{"formula": "nickel metasilicate", "sg": "R-3", "xc": "SCAN", "highest spin moment of any atom [μB]": 1.686}
{"formula": "HfO7Si2V", "sg": "C2", "case": "at 4.5 GPa", "xc": "HISS", "highest spin moment of any atom [μB]": 2.438}
{"formula": "ZrVBr6", "sg": "P-31m", "xc": "r2SCAN+D3(BJ)", "highest spin moment of any atom [μB]": 2.513}
{"formula": "Mg3O4V", "sg": "P2/c", "case": "(100)-plane biaxial strain: -2.4%", "xc": "mTASK", "highest spin moment of any atom [μB]": 2.685}
{"formula": "hexagonal gadolinium oxysulphide", "sg": "P-3m1", "xc": "r²SCAN", "highest spin moment of any atom [μB]": 6.861, "expt.": "ordered moment 6.78 μB (powder, for Gd, 1.8 K, magnetisation plateau above 12 T)"}
{"formula": "copper(II) metasilicate", "sg": "Pmma", "case": "(001)-plane biaxial strain: -0.5%", "xc": "vdW-DF-C09", "remark": "not the ground state", "highest spin moment of any atom [μB]": 0.612}
{"formula": "Bi2CuO6Ru", "sg": "R3", "case": "at 2 GPa", "xc": "HSE06", "remark": "not the ground state", "highest spin moment of any atom [μB]": 1.674}
{"formula": "ilmenite-type MnNiO3", "case": "(0001)-plane biaxial strain: -1%", "xc": "vdW-DF-cx", "highest spin moment of any atom [μB]": 2.385, "expt.": "unstrained MnNiO3 (R-3): ordered moment 2.2 μB (for Mn, neutron diffraction)"}